First-principles data

CdMgZn3O5 in P1 was studied in r2SCAN meta-GGA, where its cell volume per atom equals 13 A^3/atom.
Within DFT (PBEsol), orthorhombic V₂MoSn in Ama2, no. 40 ((010) biaxial strain, ε = -0.75%) is found to have a cell volume per atom of 15 A^3/atom.
Within HSE06 hybrid DFT, rhombohedral LaYSbP in R3m, no. 160 is found to have a cell volume per atom of 28 A^3/atom.
Within DFT (PBEsol), orthorhombic In₂STe₂ in Imm2, no. 44 is found to have a cell volume per atom of 32 A^3/atom.
Within HSE06 hybrid DFT, orthorhombic RhSn₂ in Cmce, no. 64 (-2% axial strain in the [100] direction) is found to have a cell volume per atom of 20 A^3/atom. Measurements on unstrained RhSn2 (I4/mcm) find a volume of 19.25 Å³/atom (diffraction).
Within revTPSS, orthorhombic TiPdGe in Pnma, no. 62 is found to have a cell volume per atom of 15 A^3/atom. Experiment gives TiPdGe (P-62m) a volume of 15.52 Å³/atom (293 K, diffraction).
Within SevenNet-0 (machine-learned potential), orthorhombic MnFe₅Pd₂ in Pmmm, no. 47 (remark: doubtful: it relaxed to a cell whose proportions differ from the given one's by over 8%) is found to have a cell volume per atom of 13 A^3/atom.
Within GFN1-xTB (tight binding), monoclinic ZrTi₂VC₄ in C2/m, no. 12 ((001) biaxial strain, ε = -1.2%) is found to have a cell volume per atom of 10 A^3/atom.
orthorhombic TaNbRu₂Cu₄ in Pmm2, no. 25 (+1% axial strain in the [001] direction) was studied in DFT (PBEsol), where its cell volume per atom equals 13 A^3/atom.
WO3 in Pm-3m was studied in r2SCAN meta-GGA, where its cell volume per atom equals 14 A^3/atom. As measured, WO3 (P21/c) has a volume of 13.24 Å³/atom (diffraction).
Within r2SCAN meta-GGA, monoclinic RbLiH₂Br₂Cl₂ in C2, no. 5 (-2.4% axial strain in the [010] direction) is found to have a cell volume per atom of 25 A^3/atom.
Within r2SCAN meta-GGA, trigonal Ni₅AgIn₉ in P31m, no. 157 ((0001) biaxial strain, ε = +1%) is found to have a cell volume per atom of 19 A^3/atom.